First-principles data

According to DD-RSH-CAM, a neutral O vacancy (2-fold site) in NiC2O4 (space group P21/c) (28-atom cell) (remark: not the ground state) has a calculated widest gap in the density of states around E_F of 4.539 eV, a calculated HOMO-LUMO gap of 4.539 eV, a total magnetic moment per cell of 8 μ_B and a largest local spin magnetic moment μ_spin of 1.858 μ_B.
According to DD-RSH-CAM, Cu substituting for Mg (4-fold site) in Mg3Nb6O11 (space group P-3m1) (1 in 6) (remark: doubtful) has a calculated widest gap in the density of states around E_F of 1.097 eV, a total magnetic moment per cell of 0.500 μ_B and a largest local spin magnetic moment μ_spin of 0.045 μ_B.
According to r2SCAN, the As(Te) defect in CsNaHgTe2 (space group C2/m, No. 12) (sublattice concentration 1/12) (remark: doubtful) has a calculated widest gap in the density of states around E_F of 0.936 eV.
At the HSE06 level, NaIn2GaF6 (space group Fm-3m, No. 225) shows a calculated widest gap in the density of states around E_F of 4.189 eV and a calculated HOMO-LUMO gap of 4.189 eV.
According to HSE06, Ce substituting for Ba (site 1 of 2) in Ba2WO5 (space group Pnma) (1 in 8) (remark: doubtful) has a calculated widest gap in the density of states around E_F of 1.818 eV and a total magnetic moment per cell of 2 μ_B. As measured, undoped Ba2WO5 (Pnma) has a band gap of 3.9 eV (powder, UV-vis diffuse reflectance).
At the HSE06 level, HgZnC4N4Se4 (space group P1, No. 1) shows a calculated widest gap in the density of states around E_F of 3.552 eV and a calculated HOMO-LUMO gap of 3.552 eV.
According to HISS, the neutral Va(Al) defect (site 3 of 4) in GaAl4B3N8 (space group Cm, No. 8) (simulation box of 48 atoms) has a calculated widest gap in the density of states around E_F of 2.757 eV, a calculated HOMO-LUMO gap of 1.557 eV, a total magnetic moment per cell of 3 μ_B and a largest local spin magnetic moment μ_spin of 0.623 μ_B.
According to LDA, PbCdS2 (space group Cm, No. 8) has a calculated widest gap in the density of states around E_F of 0.814 eV and a calculated HOMO-LUMO gap of 0.814 eV.